Simulation summary

Within revPBE, KPb2PBr2 [P-6m2] (at 2 GPa) (remark: doubtful: the gap is so narrow that the bands may be crossed or inverted) is found to have a computed band gap of 0.1 eV.
Within PBE, Cr2F5 [C2/c] is found to have a largest spin moment on one atom of 2.973 μB. When it is measured, the ordered moment is 2.66 μB (for Cr, 2 K, neutron powder diffraction).
cubic Ir$_{4}$Mn$_{3}$Al [Im$\bar{3}$m] was studied in optB88-vdW, where its net moment equals 1.5 μB/atom.
trigonal AlB$_{5}$N$_{4}$P$_{2}$ [P3m1] was studied in PBE+D3(BJ), where its energy of formation equals -0.3 eV/atom.
rhombohedral Na$_{2}$HCl [R$\bar{3}$m] was studied in SevenNet-l3i5 (machine-learned potential), where its elastic constant C44 equals 12.09 GPa, its Poisson's ratio (Hill average) equals 0.273, its longitudinal speed of sound in a polycrystal equals 4.697 km/s, its transverse speed of sound in a polycrystal equals 2.626 km/s and its elastic Debye temperature equals 323.7 K.
Within LAK, orthorhombic ZrTi$_{3}$Si$_{8}$ [Amm2] is found to have a density of states within about 0.4 eV of the Fermi level of 0.256 states/eV per atom.
trigonal MgSiNSb [P3m1] (+1% uniaxial strain along [0001]) was studied in RPBE (remark: without LO-TO splitting), where its top optical phonon equals 828 cm-1.
Within PBEsol, tetragonal Pb$_{2}$SnTiO$_{6}$ [P4/mmm] is found to have a volume of 13 Å³/atom.